Simulation summary

PBE predicts that ordered AgInI<sub>0.5</sub>Cl<sub>0.5</sub>Br (P4mm) has a calculated minimum direct band gap of 1.757 eV.
HSE06@PBE gives BiCl<sub>3</sub> (C2/m) a calculated minimum direct band gap of 4.079 eV.
CHGNet 0.3.0 (machine-learned potential) predicts that Ir<sub>3</sub>Fe (Pm-3m) (remark: not the ground state) has an atomic volume of 14 Å3/atom.
PET-OMAD-S (machine-learned potential) gives Ta<sub>3</sub>HfSi<sub>4</sub> (Pmmn) (remark: without LO-TO splitting) a highest optical phonon frequency at Γ of 385 cm^-1.
Measurements on Cu2Te (phase not stated) find a formation enthalpy of -10 kcal/mol (298 K). r²SCAN predicts that Cu<sub>2</sub>Te (C2/c) (remark: doubtful: it includes the strain energy of another functional's geometry) has a ΔE<sub>f</sub> of 0.1 eV atom⁻¹.
PBE+D3(BJ) gives SnGeSSe3 (Pm) a calculated E<sub>g</sub> of 0.0 eV.
Experiment gives unstrained TiO2 (Pbca) a volume of 10.72 Å³/atom (diffraction). rigid-ion Morse (force field) predicts that brookite TiO<sub>2</sub> (-1.5% biaxial strain parallel to (001)) has an atomic volume of 11 Å3/atom.
PBE predicts that Pt<sub>6</sub>FeC<sub>3</sub> (Cm) has an atomic volume of 13 Å3/atom.
PBE gives ZrTi9Ge6 (Amm2) (-1.6% biaxial strain in the (010) plane) a calculated E<sub>g</sub> of 0.0 eV.
PBE+D3(BJ) gives GeSSe (P3m1) a wavenumber of the lowest-lying optical phonon at the Brillouin zone centre (negative if imaginary) of 29.03 cm^-1.
GFN1-xTB (tight binding) gives Ge5C3 (Pmm2) a wavenumber of the lowest-lying optical phonon at the Brillouin zone centre (negative if imaginary) of 56.29 cm^-1.
PET-OMat-S (machine-learned potential) gives PdNiGeSi (Pmm2) (at 4.5 GPa) an atomic volume of 13 Å3/atom.
LDA predicts that NbSTe (P-6m2) (on the lattice of ReSTe) has a calculated E<sub>g</sub> of 0.0 eV.
PET-OMat-S (machine-learned potential) predicts that CoFeTaSc (P4mm) has a polycrystalline shear modulus in the Voigt-Reuss-Hill approximation of 70.04 GPa, a Hill Young's modulus E<sub>H</sub> of 180.6 GPa, a single-crystal elastic constant C11 of 260.4 GPa, a single-crystal elastic constant C12 of 92.65 GPa, a single-crystal elastic constant C13 of 93.50 GPa and a single-crystal elastic constant C33 of 210.2 GPa.
Experiment gives unstrained CdF2 (cubic fluorite, Fm-3m) a band gap of 8.0 eV. PW91 gives fluorite CdF<sub>2</sub> (Fm-3m) (+1% biaxial strain parallel to (111)) a calculated E<sub>g</sub> of 2.8 eV.
Experiment gives BP (zincblende, F-43m) an electron mass of 0.67 m_e (300 K). PBEsol gives wurtzite BP an electron band mass of 0.34 m₀.
PBE gives NiCo<sub>4</sub>Si<sub>10</sub> (I4/m) (remark: doubtful: it includes the strain energy of another functional's geometry) a ΔE<sub>f</sub> of -0.4 eV atom⁻¹.
As measured, BaF2 (Fm-3m) has a smallest direct gap of 11.0 eV (far-UV reflectance). LDA predicts that frankdicksonite (BaF<sub>2</sub>) has a calculated minimum direct band gap of 6.904 eV.
Measurements on unstrained CdAs2O6 (P-31m) find a volume of 10.91 Å³/atom (293 K, diffraction). PBEsol predicts that CdAs<sub>2</sub>O<sub>6</sub> (P-31m) (-1.5% biaxial strain parallel to (0001)) has an atomic volume of 11 Å3/atom.
SevenNet-0 (machine-learned potential) gives HfWN2 (P4/mmm) an atomic volume of 11 Å3/atom.
PBE predicts that Ti<sub>2</sub>MgBaO<sub>6</sub> (Pmm2) (remark: without LO-TO splitting) has a highest optical phonon frequency at Γ of 790 cm^-1.
Experimentally, GeTe (Fm-3m) has a volume of 27.16 Å³/atom (diffraction). LDA gives alpha-GeTe (R3m) an atomic volume of 25 Å3/atom.
PET-OMat-S+D3(BJ) (machine-learned potential) gives ordered Ge<sub>0.25</sub>Si<sub>0.75</sub>C (P3m1) a polycrystalline shear modulus in the Voigt-Reuss-Hill approximation of 175.9 GPa, a Hill Young's modulus E<sub>H</sub> of 411.8 GPa, a single-crystal elastic constant C11 of 465.7 GPa, a single-crystal elastic constant C12 of 104.8 GPa, a single-crystal elastic constant C13 of 53.74 GPa and a single-crystal elastic constant C33 of 518.4 GPa.
SevenNet-l3i5 (machine-learned potential) gives ordered Ta<sub>0.5</sub>Nb<sub>0.5</sub>P (Pc) (+1.5% biaxial strain parallel to (001)) an atomic volume of 16 Å3/atom.
Experimentally, FeAs2 (Pnnm) has a = 5.301, b = 5.986, c = 2.882 Å (powder, on the paper's own axes) and a density of 7.4 g/cm³ (loellingite). PBE predicts that FeAs2 (Pnnm) has a unit-cell edge length a of 5.315 Å, a length of lattice vector b of 6.002 Å, a c of 2.891 Å, a crystal density of 7.406 g/cm^3 and a ⟨d<sub>NN</sub>⟩ of 2.365 Å.
SevenNet-0 (machine-learned potential) predicts that ordered Ba<sub>0.5</sub>Sr<sub>0.5</sub>RuO<sub>3</sub> (Amm2) (shear strain of +3% between the [001] and [010] directions) has a strain energy per atom of 1.801 meV per atom and a τ<sub>shear</sub> of 1.464 GPa.
LDA predicts that TiSi (Cmmm) has an electronic DOS in a window of about ±0.2 eV centered on the Fermi energy of 0.551 states/eV per atom.
PBE predicts that ordered Hf<sub>0.5</sub>Zr<sub>0.5</sub>C (R-3m) has an electronic DOS in a window of about ±0.4 eV centered on the Fermi energy of 0.153 states/eV per atom.
r²SCAN gives HgAc<sub>4</sub>CuGe<sub>2</sub> (R-3m) (same cell size and shape as LiAc<sub>4</sub>HgGe<sub>2</sub>) a ⟨d<sub>NN</sub>⟩ of 3.342 Å and a ⟨d⟩ from the Cu site to its 14 NNs of 3.625 Å.
WC predicts that ordered PtGe<sub>0.25</sub>Si<sub>0.75</sub> (Pm) ([010] axis strained by +1.6%, remaining dimensions unchanged) has an electronic DOS in a window of about ±0.2 eV centered on the Fermi energy of 0.250 states/eV per atom.
Measurements on GaN (P63mc) at ambient pressure find a volume of 11.52 Å³/atom (diffraction). LDA predicts that GaN (8 GPa) has an atomic volume of 11 Å3/atom.
PBEsol predicts that La2AlNiO6 (P4/mmm) (+0.5% biaxial strain in the (001) plane) has a net magnetization of 0.0 Bohr magnetons per atom.